ZnCl2 (space group R-3m) by DFT (r2SCAN) -> computed minimum direct band gap 4.965 eV
anatase (TiO2) by SCAN -> mean atomic volume 11.4 A^3/atom; vs experiment: volume = 11.36 Å³/atom (diffraction)
CsAg2Cl3 (space group #63) by DFT (r2SCAN) -> theoretical density 4.082 g/cc, average distance from each atom to its closest neighbor 2.734 Å, lattice parameter a 9.922 Å, b-axis lattice constant 13.05 Å, lattice parameter c 5.716 Å, avg. NN distance at the Ag site (6 neighbors) 2.706 Å
full-Heusler LiIrGa2 by DFT (PBEsol) -> elastic stiffness coefficient c44 88.43 GPa, νH 0.358
monoclinic ZrO2, biaxially strained by -2.25% in the (010) plane by rigid-ion Morse (force field) -> mean atomic volume 11.4 A^3/atom; vs experiment: unstrained ZrO2 (P21/c): volume = 11.72 Å³/atom (diffraction)
Ca2GaTaN4 (space group #99), cell parameters taken from Sr2GaTaN4 by HSE06@PBE -> computed minimum direct band gap 2.475 eV
PtAg3 (space group #58) by EAM (force field) (remark: without LO-TO splitting) -> highest optical phonon frequency at Γ 204 cm-1
wurtzite GaAs (space group P63mc) by hybrid DFT (HSE06) -> computed minimum direct band gap 1.283 eV; vs experiment: GaAs (F-43m): band gap = 1.43 eV (bulk)